rutile SnO2 (P42/mnm), +2% biaxial strain in the (001) plane | PBE (remark: without LO-TO splitting) | highest zone-center phonon: 674 cm-1 [observed: unstrained SnO2 (rutile, P42/mnm): highest zone-centre phonon = 779.5 cm⁻¹ (powder, 80 K, Raman spectroscopy)]
sodium gold selenide NaAuSe (P4/nmm) | PBEsol (remark: doubtful) | elastic constant C44: 11.76 GPa | Poisson's ratio (Hill average): 0.354 | longitudinal speed of sound in a polycrystal: 2.807 km/s | transverse speed of sound in a polycrystal: 1.333 km/s | elastic Debye temperature: 162.0 K
Cd2SSe (I2_12_12_1) | Stillinger-Weber (force field) | volume: 26.2 Å³/atom
magnesium cadmium carbide MgCdC12 (P6/mmm), at a pressure of 20 GPa | PBEsol | density of states within about 0.4 eV of the Fermi level: 0.175 states/eV per atom
zirconium titanium nitride ZrTi3N4 (R-3m), (0001) in-plane biaxial strain of +3% | PBE | strain normal to the (0001) plane: -2.146 %
wurtzite zinc monoselenide, +1.5% biaxial (0001) strain at constant perpendicular cell length | MS2 | electron effective mass: 0.12 m_e [observed: unstrained ZnSe (F-43m): electron mass = 0.16 m_e (298 K, density-of-states)]
cadmium zinc oxide CdZn3O4 (Cm) | PBE | mean distance from the Cd site to its 4 nearest neighbours: 2.190 Å
bismuth ruthenium lanthanum oxide BiRuLa2O6 (R3) | SevenNet-0 (machine-learned potential) | lowest optical phonon at the zone centre (negative if imaginary): 80.35 cm⁻¹
GeSi3C4 (Pmm2), -3% biaxial (001) strain at constant perpendicular cell length | LDA | calculated band gap: 0.00 eV
boron nitride (P-6m2) | LDA | bulk modulus: 147 GPa [observed: BN (cubic, F-43m): bulk modulus = 387 GPa]
vanadium(IV) selenide, atomically thin sheet | PW91 | spin polarisation near the Fermi level: -13.64 %
strontium calcium aluminum oxide SrCaAl2O6 (P4/mmm), +1.5% uniaxial strain parallel to [001] | PBE | mean transverse strain: -0.380 %
SiC (P63/mmc), -1% uniaxial strain along [11-20] | non-SCC DFTB (tight binding) | lowest optical phonon at the zone centre (negative if imaginary): 439.3 cm⁻¹
PbGeTi2O6 (I4mm), (001) in-plane biaxial strain of -3% | PBE+rVV10L (remark: doubtful) | electron effective mass: 1.37 m_e
Ge4SeS3 (Pm) | r²SCAN+rVV10 | calculated band gap: 0.39 eV
Li-Mg-Pb-Sn compound Li4Mg2PbSn (R-3m) | r2SCAN | density of states within about 0.2 eV of the Fermi level: 0.203 states/eV per atom